CrFeCoGa (F-43m): theory against experiment

### Net moment
| source | value | notes |
|---|---|---|
| DFT (PBEsol) | 0.503 μB/atom | calculated |
| TASK | 1.402 μB/atom | calculated |
| HISS | 1.454 μB/atom | calculated |
| vdW-DF | 0.502 μB/atom | calculated |
| measured | 0.5175 μB | saturation moment per atom, cubic quaternary Heusler, LiMgPdSn type, 8 K, magnetisation isotherm |

### Lattice constant a
| source | value | notes |
|---|---|---|
| DFT (PBEsol) | 5.632 Å | calculated |
| measured | 5.79 Å | polycrystal, 295 K, X-ray diffraction |